Calculated properties

WC gives ZnIn3PTe2Se2 in No. 1 (remark: doubtful: it includes the strain energy of another functional's geometry) an E_form of -0.38 eV atom⁻¹.
r2SCAN+D3(BJ) predicts that HBr phase III in Cmc21 (at 1 GPa) has a V/N of 19.8 Å³/atom. As measured, HBr (Cmc21) at ambient pressure has a volume of 23.36 Å³/atom (diffraction).
r²SCAN predicts that BaLaPd2P2 in No. 164 (at p = 6 GPa) has a V/N of 21.4 Å³/atom.
HSE gives SrMgPt2Si2 in No. 164 a V/N of 19.2 Å³/atom.
GGA-PBEsol gives Sr2GeTe5 in No. 8 a mean separation ⟨d⟩ between strontium and its 10 closest neighbors of 3.623 Å.
HSE06+D3(BJ) gives phosphorus in No. 38 (-2% (001) biaxial strain) a calculated Eg (direct) of 1.655 eV. Experimentally, unstrained P (orthorhombic layered black phosphorus, Cmce) has a band gap of 0.3 eV (electrical measurements).
B1WC gives ordered In0.75Al0.25P in No. 115 a calculated Eg (direct) of 1.852 eV. In the lab, In0.75Al0.25P (alloy, P63mc) shows a band gap of 2.05 eV (nanostructure, 300 K, cathodoluminescence).
PET-MAD-S 1.6 (machine-learned potential) predicts that HfTi2Pt4As4 in I-42m has a shear modulus (VRH average) of 37.68 GPa, a polycrystalline Young's modulus (Hill) of 103.1 GPa, a C11 of 161.7 GPa, a C12 of 118.1 GPa, a C13 of 114.5 GPa and a C33 of 155.3 GPa.
MS-B86bl gives Sn2BiSbSe5 in No. 8 a calculated bandgap of 0.00 eV.
GGA-PBEsol predicts that VZn7 in No. 225 has a bulk modulus B of 110 GPa.
rMS-RPBEl gives trigonal BaSi2 in P-3m1 (-1.5% biaxial strain in the (0001) plane) a calculated bandgap of 0.00 eV. In experiments on unstrained BaSi2 (phase not stated), the band gap is 1.3 eV (approximate value).
GGA-PBEsol predicts that NbCoNiAl in No. 216 (uniaxial strain ∥ [111]: +2%) has a V/N of 12.9 Å³/atom.
MACE-MPA-0 (machine-learned potential) gives Ti3Co2In3 in No. 189 (lattice parameters set to Zr3Co2In3 values) (remark: without LO-TO splitting) a highest Γ-point phonon frequency of 184 cm^-1.
r²SCAN gives CsH2As in No. 5 a calculated bandgap of 1.77 eV.
GGA-PBEsol gives Ti2Zn2C in R-3m a calculated bandgap of 0.00 eV.
GGA-PBEsol gives wurtzite zinc sulfide in No. 186 ([0001], [11-20] shear strain component = +6.75%) a ΔE vs. the undeformed cell of 7.759 meV/atom and a τ_shear of 1.907 GPa.
GGA-PBEsol gives 2H-SiC in P63mc (remark: without LO-TO splitting) a highest Γ-point phonon frequency of 828 cm^-1. In experiments on SiC (3-layer polytype, F-43m), the highest zone-centre phonon is 795 cm⁻¹ (Raman).
r²SCAN gives Ag2CuTaTe4 in No. 111 (at p = 6 GPa) a relative volume change of -15.51 %.
HSE gives yttrium chromite in No. 167 (lattice parameters set to LaCrO3 values) a maximum local spin moment of 2.476 μB. In experiments on unstrained YCrO3 (orthorhombic perovskite, Pnma), the ordered moment is 3 μB (for Cr, neutron diffraction).
r²SCAN predicts that Ni3In in No. 221 has a lattice parameter along the a axis of 3.698 Å, a crystallographic density Dx of 9.550 g/cm3, an average distance from each atom to its closest neighbor of 2.615 Å and a mean separation ⟨d⟩ between indium and its 12 closest neighbors of 2.615 Å. Measurements on it find a = 3.75 Å (powder).
r2SCAN+rVV10 gives Ga5P2Sb3 in R3m a calculated bandgap of 0.00 eV. In experiments on GaP0.40Sb0.60 (alloy, zinc blende, F-43m), the band gap is 1.04 eV (film, 300 K, spectroscopic ellipsometry).
GGA-PBEsol gives Ba3Ca4O7 in No. 71 an effective mass of electrons of 0.71 m0.
HSE gives BaSr2TiSn2O9 in No. 156 a calculated bandgap of 4.73 eV.
r²SCAN gives Hf2N2S in No. 164 a V/N of 14.1 Å³/atom.
BEEF-vdW gives ZrAgCu in No. 107 a min. optical phonon freq. at Γ (imag. as negative) of 139.4 cm^-1.
optB88-vdW predicts that LaRhAsF in P4/nmm has a near-Fermi-level density of states (DOS, window half-width ≈ 0.2 eV) of 0.492 states/eV per atom.
MGGAC gives ordered HgSe0.375Te0.625 in No. 156 (remark: doubtful: the gap is so narrow that the bands may be crossed or inverted) a calculated Eg (direct) of 0.028 eV.
PET-OMAD-S (machine-learned potential) gives ordered Mg0.5Cd0.5Se0.5S0.5 in No. 25 (-2.25% (001) biaxial strain) a ΔE vs. the undeformed cell of 8.814 meV/atom and a half-trace of the in-plane stress tensor (compression negative) of -3.191 GPa.
r²SCAN predicts that Ra3Sr3S2O4 in P-1 has an E_form of -2.48 eV atom⁻¹.
r2SCAN-L gives VSiGe in No. 153 an E_form of -0.17 eV atom⁻¹.
HSE gives Co4AlSi3 in No. 229 a near-Fermi-level density of states (DOS, window half-width ≈ 0.4 eV) of 0.117 states/eV per atom, a spin polarisation near the Fermi level of 39.41 %, a shear modulus (VRH average) of 114.8 GPa, a polycrystalline Young's modulus (Hill) of 295.6 GPa, a highest zone-center phonon frequency of the computed cell of 410.1 cm^-1 and a maximum local spin moment of 1.015 μB.
GGA-PBEsol gives ZnTlAlSeTe3 in No. 1 a shear modulus (VRH average) of 16.40 GPa, a polycrystalline Young's modulus (Hill) of 41.98 GPa, a Hill-averaged Poisson ratio of 0.280, a longitudinal acoustic velocity (polycrystalline average) of 2.994 km s⁻¹ and a transverse acoustic velocity vT in polycrystalline form of 1.656 km s⁻¹.